DFT results

Within r2SCAN meta-GGA, LiAgF5 [P4/n, No. 85] is found to have a V/N of 12.7 A^3/atom.
HgGeTeO6 [P312, No. 149] was studied in r2SCANh, where its formation energy per atom equals -1.17 eV per atom.
Within r2SCAN+rVV10, Cs2Po [Pnma, No. 62] is found to have a formation energy per atom of -1.14 eV per atom.
Within rev-vdW-DF2, CuGeO3 [Cc] is found to have a formation energy per atom of -1.19 eV per atom.
SrMn3O6 [R3, No. 146] was studied in r2SCAN meta-GGA (remark: the magnetic order is undecided), where its largest site-resolved magnetic moment equals 3.88 μ_B, its saturation magnetisation μ_0M_s equals 0.09 T and its min(E_non-FM) − EFM equals -66 meV per magnetic atom.
Rb2SnTa2O7 [Fmm2] was studied in HSE06 hybrid DFT, where its calculated direct gap Eg^dir equals 4.21 eV.
Within HSE06 hybrid DFT, Rb2HgO2 [I4/mmm, No. 139] is found to have a calculated band gap of 3.47 eV.
LaPd3Pt2 [Amm2, No. 38] was studied in r2SCAN meta-GGA, where its magnetic moment per atom equals 0.00 μB/atom.
InAlO3 [P63/mmc] was studied in HSE06 hybrid DFT, where its calculated band gap equals 4.06 eV.
CrRhTe2 [P-3m1, No. 164] was studied in r2SCAN meta-GGA, where its largest site-resolved magnetic moment equals 3.72 μ_B, its saturation magnetisation μ_0M_s equals 0.00 T, its absolute spin polarisation at the Fermi level equals 0.0 % and its min(E_non-FM) − EFM equals -16 meV per magnetic atom.
Mn3CrO8 [P1, No. 1] was studied in r2SCAN+U, where its density ρ equals 4.19 g/cm³.
lithium indium pyrophosphate [P2_1, No. 4] was studied in HSE06 hybrid DFT, where its calculated direct gap Eg^dir equals 6.22 eV, its density ρ equals 3.48 g/cm³ and its ΔE vs. competing phases equals -29 meV atom⁻¹. Experimentally, it has a density of 3.58 g/cm³ (monoclinic, calculated from lattice parameters).
barium nickel tetrafluoride [Cmc2_1, No. 36] was studied in r2SCAN+rVV10, where its V/N equals 14.1 A^3/atom. Measurements on it find a volume of 14.59 Å³/atom (296 K, diffraction).
RbVF4 [P4/mmm] was studied in r2SCAN linear response, mean field, where its mean-field T_N from linear-response exchange constants equals 91 K.
Ba2LuO3Cl [P4/nmm] was studied in HSE06 hybrid DFT, where its calculated band gap equals 4.86 eV.
MgZn2-type YRe2 was studied in r2SCAN meta-GGA, where its formation energy per atom equals -0.23 eV per atom. Experiment gives it a formation enthalpy of -32.45 kcal/mol (298 K).
Within r2SCAN meta-GGA, ZrNbP [Pnma, No. 62] is found to have a G of 107 GPa and a Young's modulus of elasticity of 268 GPa.
Within r2SCAN meta-GGA, Rh2VGe [Fm-3m, No. 225] is found to have a V/N of 13.9 A^3/atom.
HfClF3 [Fmmm] was studied in HSE06 hybrid DFT, where its calculated direct gap Eg^dir equals 4.67 eV.
Mo4SiP3 [P-6m2] was studied in r2SCAN meta-GGA, where its formation energy per atom equals -0.60 eV per atom.
Within r2SCAN+rVV10, 2H-niobium(IV) selenide is found to have a V/N of 22.7 A^3/atom. Measurements on it find a volume of 21.44 Å³/atom (diffraction).
Within r2SCAN meta-GGA, NaLaZn2Ge2 [P-3m1, No. 164] is found to have a magnetic moment per atom of 0.00 μB/atom.
hexagonal Laves phase ZrV2 (without spin polarization) was studied in r2SCAN meta-GGA, where its formation energy per atom equals 0.07 eV per atom.
Hf3CoOs3Si2 [P-62m, No. 189] was studied in r2SCAN meta-GGA, where its calculated band gap equals 0.00 eV.